Calculated properties

compound; symmetry; system; method; remark; result; experiment
Ta3TiMo2; P4/mmm; -; optB88-vdW; -; density of electronic states g(E) within roughly 0.2 eV on either side of the Fermi level 1.171 states/eV per atom; -
ZnAgCu2; No. 123; -; r2SCAN+rVV10; doubtful; average electron speed at the Fermi level 10.79 10⁵ m/s; -
Ga3InN4; No. 115; uniaxial [100] strain of +0.75%; HSE06; -; calculated energy gap 2.01 eV; In0.25Ga0.75N (alloy, wurtzite, P63mc): band gap = 2.71 eV (film, spectroscopic ellipsometry)
RhZr2Mg; No. 99; -; HSE06; doubtful: it includes the strain energy of another functional's geometry; formation energy per atom -0.50 eV atom⁻¹; -
CdIn2GeAs4; I-42m; -; PET-OMAD-S (machine-learned potential); -; K0 56 GPa; -
HgMg3Te4; No. 215; -; r2SCAN; -; "lowest zone-centre optic mode frequency (negative when imaginary) 33.20 cm⁻¹; direction-averaged lattice contribution to the thermal conductivity at room temperature with every element isotopically pure 2.696 W/mK"; -
Nb4Ti2C3; No. 164; -; HSE06; -; density of electronic states g(E) within roughly 0.2 eV on either side of the Fermi level 0.630 states/eV per atom; -
SnZn2Ti2; No. 65; -; vdW-DF3-opt1; -; volume per atom 16.1 Å³/atom; -
PtTa5; No. 65; -; optB88-vdW; -; density of electronic states g(E) within roughly 0.2 eV on either side of the Fermi level 0.785 states/eV per atom; -
Mg3ZnO4; Pmmm; -2% uniaxial strain along [010]; DD-RSH-CAM; -; calculated energy gap 6.73 eV; -
GaAl2BN4; I-4; -2% biaxial strain in the (001) plane; LDA; -; calculated energy gap 3.15 eV; -
WVNbTi; No. 216; 6 GPa; PBEsol; -; "density of electronic states g(E) within roughly 0.2 eV on either side of the Fermi level 1.565 states/eV per atom; average electron speed at the Fermi level 4.050 10⁵ m/s"; -
In3Ga2As5; Imm2; -; HSE06; -; formation energy per atom -0.39 eV atom⁻¹; -
Bi4Au3CuAg4; No. 121; keeping the Ag4CuAu3Sb4 lattice; HSE06; -; density of electronic states g(E) within roughly 0.4 eV on either side of the Fermi level 0.255 states/eV per atom; -
Na4BrCl3; Pm-3m; -; SOGGA; -; formation energy per atom -1.74 eV atom⁻¹; -
Au2NiSi; No. 119; -; PET-OMat-S (machine-learned potential); -; formation energy per atom 0.07 eV atom⁻¹; -